DFT results

- vanadium cadmium oxide V₄CdO₁₀ in Amm2, +1.5% uniaxial strain along [001]: SevenNet-0 (machine-learned potential) volume 15.8 A^3/atom
- intermetallic W₃Ru₂ in R-3m: MACE-MPA-0 (machine-learned potential) lowest ω_opt(Γ) (< 0 if imaginary) -25.26 cm-1
- strontium copper fluoride Sr₂CuF₆ in Cmce: PBEsol+U magnetization M 0.11 μ_B/atom
- Ta₆GeSb in Pm-3: r2SCAN volume 17.7 A^3/atom
- CdSnO3 in R32, on the lattice of ZnSnO3: HSE06@PBE theoretical E_gap 2.62 eV [experiment: unstrained CdSnO3 (Pnma): band gap = 3.0 eV (powder)]
- gold indium antimonide Au₂In₃Sb₂ in Fmm2: PBEsol maximum distance from Au to its first-shell neighbors 3.329 Å
- α-MnMoO4-type CrVO4 in C2/m, at 4.5 GPa: r2SCAN magnetization M 0.50 μ_B/atom
- potassium tungsten oxide K₄WO₅ in I4: DSH theoretical E_gap 6.98 eV
- C5H5FBrN in P21/m: r²SCAN+D4 (remark: doubtful) reciprocal of the direction-averaged inverse hole effective mass 2.571 m₀
- intermetallic Rb₂KAu₃Bi₂ in R-3m, +3% shear strain between [0001] and [11-20]: HSE06 theoretical Eg (direct) 1.568 eV, reciprocal of the direction-averaged inverse hole effective mass 0.381 m₀, E_strain -0.385 meV/atom, stress in shear 0.190 GPa
- Sn3Ge4SeTe6 in C2/m: r2SCAN ΔEf -0.11 eV atom⁻¹
- yttrium aluminum oxide Y₃AlO₆ in R3, at 12 GPa: AM05 (remark: doubtful) reciprocal of the direction-averaged inverse hole effective mass 1.193 m₀